DFT results

According to DFT (LDA), BaAgCl6 (R-3m) has a calculated band gap of 0.0 eV.

In the lab, MgGeO3 (Pbca) shows an optical gap of 5.68 eV (polycrystal, 295 K, diffuse reflectance). At the rMS-RPBEl level, clinopyroxene magnesium metagermanate (C2/c, #15) shows a calculated band gap of 3.1 eV.

According to DFT-PBEsol, InB3PSb3 (Pmm2) has a calculated band gap of 0.0 eV.

As measured, unstrained RuGa2 (Fddd) has an optical gap of 0.85 eV (298 K). At the PBEsol+DMFT level, RuGa2 (Fddd) (-1% biaxial strain in the (100) plane) shows a calculated band gap of 0.0 eV.

According to DSH, Hf2N2Se (P63/mmc) (+1.5% biaxial strain in the (0001) plane) has a calculated band gap of 1.7 eV.

According to r²SCAN+SOC, GaZn3Ti2 (Pmm2, #25) has a calculated band gap of 0.0 eV.

Experimentally, LaGe (Pnma) has a band gap of 0 eV (metallic, no gap). According to hybrid DFT (HSE06), lanthanum monogermanide (LaGe) (P21/m, #11) has a calculated band gap of 0.0 eV.

At the DFT (LDA) level, ordered Si0.5Ge0.5O2 (C2/c, #15) shows a calculated band gap of 4.2 eV.

At the hybrid DFT (HSE06) level, KNa4I5 (R-3m) shows a calculated band gap of 4.6 eV.

At the DFT (LDA) level, AuC2N3 (Cmcm, #63) (+2.4% biaxial strain in the (001) plane, other dimensions held) shows a calculated band gap of 2.5 eV.

According to hybrid DFT (HSE06), ordered Ge0.375Si0.625 (P-4m2, #115) (+1.2% biaxial strain in the (110) plane) has a calculated band gap of 0.9 eV.

At the HSE12s+SOC level, Sn3AuNi4 (P4/mmm, #123) shows a calculated band gap of 0.0 eV.

At the r²SCAN+D3(BJ) level, HOF (P212121) (at 2 GPa) shows a calculated band gap of 4.3 eV.

At the hybrid DFT (HSE06) level, ordered RbSbS0.5Te0.5Se (P1, #1) shows a calculated band gap of 2.0 eV.

According to DFT-PBEsol, Al2KF7 (Cmmm, #65) has a calculated band gap of 6.4 eV.

According to DFT (LDA), TiHf2GeO8 (C222, #21) (on the lattice of Hf2SnGeO8) has a calculated band gap of 2.8 eV.

At the DFT-PBEsol level, Ba3SrNi4Si4 (I4mm) shows a calculated band gap of 0.0 eV.

At the GW (G0W0 from HSE06) level, Hg2MgTe3 (Imm2, #44) (at 4 GPa) shows a calculated band gap of 1.5 eV.

As measured, Mg2GeO4 (spinel, Fd-3m) has an optical gap of 5.1 eV (film, spectroscopic ellipsometry). According to hybrid DFT (HSE06), spinel magnesium orthogermanate (+2% biaxial strain in the (001) plane, other dimensions held) has a calculated band gap of 4.9 eV.

According to DFT-PBEsol, MoSrF6 (I4/m, #87) (+2% uniaxial strain along [110]) has a calculated band gap of 0.0 eV.

At the DFT-PBEsol level, HfSi3C4 (Amm2, #38) shows a calculated band gap of 0.9 eV.

According to hybrid DFT (HSE06), NiZrSi2 (P4/nmm, #129) has a calculated band gap of 0.0 eV.

At the HSEsol level, SrMgAg (I4/mmm) shows a calculated band gap of 0.0 eV.

At the DFT (LDA) level, CdBe2S2Se (Imm2) (+1.6% uniaxial strain along [100]) shows a calculated band gap of 1.8 eV.